{"formula": "P₄SO₆", "sg": "P2₁/c", "case": "2 GPa", "xc": "rVV10", "remark": "without LO-TO splitting", "highest optical phonon frequency at Γ [1/cm]": 900}
{"formula": "nitrogen", "sg": "P2₁", "expt.": "N2 (Pa-3): optical gap = 8.5 eV (film, 6 K, VUV absorption)", "xc": "B1WC", "calculated E_g [eV]": 8.88}
{"formula": "Rb₂Se₅", "sg": "C2/m", "expt.": "Rb2Se5 (P212121): volume = 32.22 Å³/atom (diffraction)", "xc": "PET-MAD-S 1.6 (machine-learned potential)", "volume [A^3/atom]": 31.7}
{"formula": "PbCd3SeTe3", "sg": "Pmm2", "case": "-0.5% biaxial strain in the (001) plane", "xc": "HLE17", "remark": "doubtful", "orientationally averaged effective hole mass (harmonic average) [m_0]": 1.955}
{"formula": "B₄NP₂Sb", "sg": "P3m1", "xc": "r2SCAN+rVV10", "remark": "doubtful: it includes the strain energy of another functional's geometry", "formation energy per atom [eV atom⁻¹]": 0.11}
{"formula": "CoYGe₂", "sg": "Cmcm", "xc": "MACE-MPA-0 (machine-learned potential)", "Hill-averaged shear modulus G_H [GPa]": 40.11, "VRH-averaged elastic modulus E [GPa]": 106.9, "ν (Hill average)": 0.333, "v_L (polycrystal) [km/s]": 4.858, "speed of sound (shear waves, polycrystal) [km/s]": 2.431, "Debye characteristic temperature from elastic data [K]": 310.2}
{"formula": "Zn2Ge2Sb3P", "sg": "C2", "xc": "r²SCAN", "formation energy per atom [eV atom⁻¹]": -0.08}
{"formula": "CuAg₅", "sg": "P4/mmm", "xc": "r²SCAN", "calculated E_g [eV]": 0.00}